DFT results

Formula  Symmetry  System  Functional  Remark  Result  experimental value
trigonal ordered In<sub>0.5</sub>Ga<sub>0.5</sub>Se  P3m1  Se-site P (PSe) (site 3 of 4), 6.25% P doping  PBE+D3(BJ)  -  lattice constant a 3.906 Å; lattice constant c 15.91 Å; mean distance from the doped site to its 3 nearest neighbours 2.365 Å; change in volume per atom -1.856 %  -
cubic NbMoCo<sub>4</sub>  F-43m  Nb-site Ta (TaNb), 1 in every 4 substituted  DFT-PBEsol  -  lattice constant a 6.581 Å; mean distance from the doped site to its 16 nearest neighbours 2.757 Å; change in volume per atom -0.015 %  -
rhombohedral AuAg  R-3m  -  DFT-PBE  -  lattice constant a 2.930 Å; lattice constant c 14.49 Å  -
LuOs2  P63/mmc  Ta substituting for Lu, 25% Ta  DFT-PBEsol  -  lattice constant a 5.184 Å; lattice constant c 8.583 Å; mean distance from the doped site to its 16 nearest neighbours 3.073 Å; change in volume per atom -2.245 %  -
Ti2Pt2GeSi  P-4m2  Ta substituting for Ti (site 1 of 2), under -0.75% of biaxial strain in the (001) plane, 12.5% Ta  DFT-PBEsol  -  lattice constant a 4.124 Å; lattice constant c 5.975 Å; mean distance from the doped site to its 4 nearest neighbours 2.528 Å; change in volume per atom 0.578 %  -
cubic Cs<sub>2</sub>CuF<sub>6</sub>  Fm-3m  Cs-site Rb (RbCs), 12.5% Rb doping  DFT-PBEsol  -  lattice constant a 8.801 Å; mean distance from the doped site to its 12 nearest neighbours 3.079 Å; change in volume per atom -1.654 %  -
monoclinic W<sub>2</sub>Mo<sub>3</sub>S<sub>3</sub>Se<sub>7</sub>  Cm  -  r²SCAN+D3(BJ)  -  lattice constant a 13.00 Å; lattice constant b 3.261 Å; lattice constant c 14.72 Å  -
monoclinic Al<sub>7</sub>InP<sub>6</sub>As<sub>2</sub>  C2  -  DFT-PBE  -  lattice constant a 23.11 Å; lattice constant b 5.618 Å; lattice constant c 5.618 Å  -
InGaAl4N6  P3m1  -  DFT-PBE  -  lattice constant a 3.209 Å; lattice constant c 15.70 Å  -
InAl5P6  P1  -  DFT-PBE  -  lattice constant a 3.934 Å; lattice constant b 6.463 Å; lattice constant c 10.42 Å  -
rhombohedral ordered Ta<sub>0.5</sub>Nb<sub>0.5</sub>C  R-3m  -  DFT-r2SCAN  -  lattice constant a 3.161 Å; lattice constant c 15.51 Å  -
L10 NiFe  -  Fe-site Cr (CrFe), 12.5% Cr doping  DFT-PBEsol  doubtful  lattice constant a 2.453 Å; lattice constant c 3.570 Å; mean distance from the doped site to its 12 nearest neighbours 2.469 Å; change in volume per atom -0.458 %  -
SnGe  F-43m  Ga substituting for Sn, 1 in 16  DFT-PBE  -  lattice constant a 6.177 Å; mean distance from the doped site to its 4 nearest neighbours 2.527 Å; change in volume per atom -1.399 %  -
triclinic Ag<sub>2</sub>Ga<sub>2</sub>S<sub>3</sub>Se  P1  -  DFT-PBE  -  lattice constant a 5.794 Å; lattice constant b 5.887 Å; lattice constant c 6.754 Å; density 4.798 g/cm³; mean distance to the nearest neighbour 2.394 Å; mean distance from Se to its 4 nearest neighbours 2.558 Å  -
trigonal In<sub>2</sub>AlAsSb<sub>2</sub>  P3m1  In-site Zn (ZnIn) (next to 1 As and 3 Sb), 1 in every 8 substituted  DFT-PBE  -  lattice constant a 4.443 Å; lattice constant c 11.01 Å; mean distance from the doped site to its 4 nearest neighbours 2.610 Å; change in volume per atom -2.201 %  -
tetragonal La<sub>2</sub>PdCuSb<sub>4</sub>  P-4m2  -  DFT-PBEsol  -  lattice constant a 4.416 Å; lattice constant c 10.01 Å  -
orthorhombic perovskite strontium zirconate  Pnma  Sr-site Ba (BaSr), 1 in every 8 substituted  DFT-PBEsol  -  lattice constant a 5.825 Å; lattice constant b 8.189 Å; lattice constant c 5.788 Å; mean distance from the doped site to its 8 nearest neighbours 2.791 Å; change in volume per atom 0.998 %  -
LaYAl2O6  I-42m  -  DFT-PBEsol  -  lattice constant a 5.257 Å; lattice constant c 7.538 Å; density 6.022 g/cm³; mean distance to the nearest neighbour 1.993 Å; mean distance from Al to its 6 nearest neighbours 1.894 Å  -
cubic Fe<sub>7</sub>Co  Im-3m  -  DFT-PBE  -  lattice constant a 5.691 Å  -
monoclinic CdSbSe<sub>3</sub>  C2/m  -  PBE+D3(BJ)  -  lattice constant a 6.766 Å; lattice constant b 11.73 Å; lattice constant c 7.219 Å; density 5.753 g/cm³; mean distance to the nearest neighbour 2.575 Å; β of the conventional cell 108.4 °  -
monoclinic ordered Bi<sub>2</sub>Se<sub>1.5</sub>Te<sub>1.5</sub>  Cm  -  r²SCAN+D3(BJ)  -  lattice constant a 7.383 Å; lattice constant b 4.263 Å; lattice constant c 20.41 Å  -
orthorhombic HgCdSeTe  Pmm2  Te-site Sb (SbTe), 25% Sb doping  DFT-r2SCAN  -  lattice constant a 4.436 Å; lattice constant b 4.437 Å; lattice constant c 6.523 Å; mean distance from the doped site to its 4 nearest neighbours 2.750 Å; change in volume per atom -0.569 %  -
α-lithium aluminum hexahydride  -  -  DFT-r2SCAN  -  lattice constant a 7.960 Å; lattice constant c 9.373 Å  a = 8.071, c = 9.513 Å (diffraction)
trigonal MoSTe  P-3m1  Te-site I (ITe), ε<sub>biaxial</sub> = -0.8%, strain plane (0001) in the ordered-cell basis, I doping level 25%  PBE+D3(BJ)  -  lattice constant a 3.292 Å; lattice constant c 13.10 Å; mean distance from the doped site to its 3 nearest neighbours 2.850 Å; change in volume per atom 1.169 %  -
monoclinic ordered Ge<sub>0.3</sub>Si<sub>0.7</sub>  Cm  -  DFT-PBE  -  lattice constant a 13.03 Å; lattice constant b 3.929 Å; lattice constant c 9.622 Å; β of the conventional cell 119.5 °  -
GaS  R3m  -  PBE+D3(BJ)  -  lattice constant a 3.608 Å; lattice constant c 23.07 Å; density 3.900 g/cm³; mean distance to the nearest neighbour 2.355 Å; mean spacing of the layers 7.690 Å  a = 3.601, c = 23.38 Å (3-layer polytype, powder, X-ray diffraction); GaS (hexagonal (lamellar), P63/mmc): density 3.86 g/cm³
MoPI  P63mc  -  r²SCAN+D3(BJ)  -  lattice constant a 3.379 Å; lattice constant c 12.60 Å; density 6.762 g/cm³; mean distance to the nearest neighbour 2.554 Å; mean spacing of the layers 6.302 Å  -
monoclinic ordered GaTe<sub>0.5</sub>Se<sub>0.5</sub>  Cm  Te-site Br (BrTe) (site 2 of 3), 1 in every 9 substituted  PBE+D3(BJ)  -  lattice constant a 16.70 Å; lattice constant b 4.002 Å; lattice constant c 10.08 Å; mean distance from the doped site to its 3 nearest neighbours 2.698 Å; change in volume per atom -0.089 %  -
wurtzite CdTe  P63mc  -  DFT-PBEsol  -  lattice constant a 4.569 Å; lattice constant c 7.493 Å; density 5.884 g/cm³; mean distance to the nearest neighbour 2.801 Å; shortest distance between two atoms 2.801 Å  a = 4.57, c = 7.47 Å, density 5.9 g/cm³ (wurtzite, 300 K)
monoclinic AgCuAu<sub>3</sub>Sn<sub>3</sub>  Pm  -  DFT-PBE  -  lattice constant a 5.529 Å; lattice constant b 4.309 Å; lattice constant c 7.385 Å  -
NbMo3S8  Pmm2  Fe substituting for Mo (site 1 of 3), 1 in 6  PBE+D3(BJ)  -  lattice constant a 3.189 Å; lattice constant b 11.79 Å; lattice constant c 5.524 Å; mean distance from the doped site to its 6 nearest neighbours 2.309 Å; change in volume per atom -1.159 %  -
Hf2TaNbC4  P4/mmm  -  DFT-PBE  -  lattice constant a 3.228 Å; lattice constant c 9.108 Å; density 11.88 g/cm³; mean distance to the nearest neighbour 2.262 Å; shortest distance between two atoms 2.250 Å  -